First-principles data

Sr2IrRuFe2Si4 in C222 by HSEsol (remark: doubtful) => volume 17.1 Å³/atom
TlPd5As in P4/mmm by HSEsol => volume 15.9 Å³/atom
In3Al2AsSb4 in R3m, +1% biaxial strain in the (10-10) plane by r2SCAN => volume 31.9 Å³/atom
MgCdSe2 in I-42d by PET-OMAD-S (machine-learned potential) => volume 27.1 Å³/atom
LaAs2 (lanthanum diarsenide) in P21/c, No. 14 by SevenNet-0 (machine-learned potential) => volume 25.3 Å³/atom [expt.: LaAs2 (Cc): volume = 24.90 Å³/atom (295 K, diffraction)]
L21 AlCo2Ti, +1.2% (001) biaxial strain by SevenNet-0 (machine-learned potential) => volume 12.5 Å³/atom
TlAuI2 in C2/m, +0.5% uniaxial strain along [001] by r2SCAN => volume 42.3 Å³/atom
LaAuAs in P63/mmc by optPBE-vdW => volume 24.5 Å³/atom
ZrSiO4 in I41/amd by PBEsol => volume 10.9 Å³/atom [expt.: volume = 10.90 Å³/atom (diffraction)]
Zn3HgSTe3 in R3m, No. 160 by OFR2 => volume 27.2 Å³/atom
SrO2 (strontium dioxide) in Immm, No. 71 by MACE-MPA-0 (machine-learned potential) => volume 15.7 Å³/atom [expt.: SrO2 (I4/mmm): volume = 13.76 Å³/atom (diffraction)]
calcite-type strontium carbonate by HSE06 => volume 14.6 Å³/atom [expt.: SrCO3 (Pnma): volume = 12.95 Å³/atom (diffraction)]
baddeleyite-type NbNO in P21/c, No. 14 by PBEsol => volume 10.5 Å³/atom [expt.: volume = 10.65 Å³/atom (diffraction)]
AgAuBr6 in R-3, No. 148 by HISS => volume 28.9 Å³/atom
CuZn2Fe in P4/mmm, No. 123 by PBEsol => volume 12.1 Å³/atom
CaRbH2F in P4/mmm, No. 123, +0.8% uniaxial strain parallel to [100] by LDA => volume 16.6 Å³/atom